Simulation summary

[HSE06] In₃Ga₄P₆As (R3m): theoretical min. direct gap = 1.529 eV
[SevenNet-l3i5 (machine-learned potential)] YGaAl₃N₅ (Imm2), biaxial ε∥ = +1.5%, (100) plane: atomic volume = 12.5 Å³ per atom
[MS-B86bl] Ga3AlPAs3 (Amm2): atomic volume = 22.7 Å³ per atom
[HSE06] BaIn₂O₄ (P6₃22): theoretical E_gap = 2.82 eV [observed: BaIn2O4 (monoclinic, P21/c): band gap = 2.8 eV (powder, diffuse reflectance)]
[r2SCAN] WMoCrC3 (P-6): atomic volume = 9.7 Å³ per atom
[PBEsol] Cs₂KAc₃Te₆ (C2/m): theoretical E_gap = 1.74 eV
[PET-OMAD-S (machine-learned potential)] CdHg₄Te₅ (I4̄): C44 = 15.95 GPa, Poisson's ratio from the Hill-averaged bulk and shear moduli = 0.382, polycrystalline longitudinal elastic wave velocity vl = 2.616 km s⁻¹, transverse elastic wave velocity in the polycrystal = 1.142 km s⁻¹, Debye temperature (elastic) = 117.9 K
[PET-MAD-S 1.6 (machine-learned potential)] Ba2MgS3 (P-3m1): C44 = 34.43 GPa, Poisson's ratio from the Hill-averaged bulk and shear moduli = 0.303, polycrystalline longitudinal elastic wave velocity vl = 4.601 km s⁻¹, transverse elastic wave velocity in the polycrystal = 2.444 km s⁻¹, Debye temperature (elastic) = 270.1 K
[HSE06] Au₃Sn (Pmmn) (remark: without LO-TO splitting): maximum zone-center phonon frequency (no LO-TO splitting) = 135 cm⁻¹
[PET-OMat-S (machine-learned potential)] CaNiCuSi (P6₃mc): lowest optical-branch frequency at the BZ center (negative for an imaginary mode) = 56.50 cm⁻¹
[HSE06+BSE] NaNbO₃ (sodium niobate) (P4mm): electron–hole binding energy of the lowest direct excitonic state = 0.534 eV, EX (lowest bright state) = 3.507 eV, photon energy at which the absorption coefficient reaches 10 μm⁻¹ = 3.358 eV, reflectivity at 589 nm = 16.32 %, index of refraction at 589 nm = 2.355
[r2SCAN] Sr₂MnSnO₆ (I4/m) (remark: doubtful): hole effective mass mh* harmonically averaged over directions = 1.572 m₀